ScSe [P63/mmc, no. 194] by r2SCAN => calculated VBM–CBM gap 0.0 eV
rock-salt AgBr [Fm-3m, no. 225] by PBEsol => calculated VBM–CBM gap 0.5 eV; vs experiment: band gap 2.68 eV (4.2 K, analysis of the indirect optical absorption edge)
As2B3Sb [I-4m2, no. 119] by PBEsol => calculated VBM–CBM gap 0.7 eV
BNO4 [I-4, no. 82] by PBE0@PBE => calculated VBM–CBM gap 9.9 eV
zinc-blende GaP [F-43m, no. 216], at 2 GPa by GW (G₀W₀@PBEsol) => calculated VBM–CBM gap 2.0 eV; vs experiment: GaP (F-43m): band gap 2.24 eV (p-type)
Ga3Pt2 [P-3m1, no. 164], (0001) biaxial strain, ε = -0.75% by PBEsol => calculated VBM–CBM gap 0.0 eV
PdAsS [P213] by PBEsol => calculated VBM–CBM gap 0.0 eV
gray tin (Sn), (001) biaxial strain, ε = +3% by PBE => calculated VBM–CBM gap 0.0 eV; vs experiment: unstrained Sn (α (gray tin), Fd-3m): band gap 0.0 eV (zero-gap)
NaCl-type BTi by LDA => calculated VBM–CBM gap 0.0 eV; vs experiment: BTi (Pnma): band gap 0 eV (a metal, no gap)
NaCl-type CaSe, +2% axial strain in the [001] direction by GW (G₀W₀@PBE) => calculated VBM–CBM gap 3.6 eV; vs experiment: unstrained CaSe (NaCl type, Fm-3m): band gap 3.85 eV (single crystal, 2 K, indirect, X conduction band to Γ valence band)
cubic perovskite CsF3Hg [Pm-3m, no. 221] by HSE06@PBE => calculated VBM–CBM gap 2.6 eV
CaZn2P2 [P-3m1] by PBE => calculated VBM–CBM gap 0.8 eV
B2NP [Amm2, no. 38] by HSEsol => calculated VBM–CBM gap 0.9 eV
zinc-blende ZnS [F-43m], +2% biaxial strain in the (001) plane by GW (G₀W₀@PBE) => calculated VBM–CBM gap 3.2 eV; vs experiment: unstrained ZnS (β, F-43m): band gap 3.6 eV (0 K)
NbFeSb [F-43m] by HSE06 => calculated VBM–CBM gap 1.3 eV; vs experiment: band gap 0.41 eV (room-temperature FTIR reflectance)
chalcopyrite-type LiN2P, +2% strain along [100], no Poisson relaxation by HSE06@PBE => calculated VBM–CBM gap 5.1 eV
antifluorite K2S by GW (G₀W₀@PBE) => calculated VBM–CBM gap 4.2 eV
alpha-ClCs [Pm-3m, no. 221] by PBEsol => calculated VBM–CBM gap 5.2 eV; vs experiment: band gap 8.3 eV (ClCs type, mostly low-temperature values)
AsIn4Sb3 [P-43m, no. 215] by LDA => calculated VBM–CBM gap 0.0 eV
CNTaZr [P3m1, no. 156] by r2SCAN => calculated VBM–CBM gap 0.0 eV
As2CdO6 [P-31m, no. 162], at 1.5 GPa by HSE06 => calculated VBM–CBM gap 3.9 eV
SiSn2 [I41/amd, no. 141] by PBE => calculated VBM–CBM gap 0.0 eV
NiTe [P63/mmc, no. 194], cell parameters taken from PdTe by WC+SOC => calculated VBM–CBM gap 0.0 eV
rutile SnO2 [P42/mnm] by HSE06@PBE => calculated VBM–CBM gap 2.8 eV; vs experiment: band gap 3.5 eV (rutile)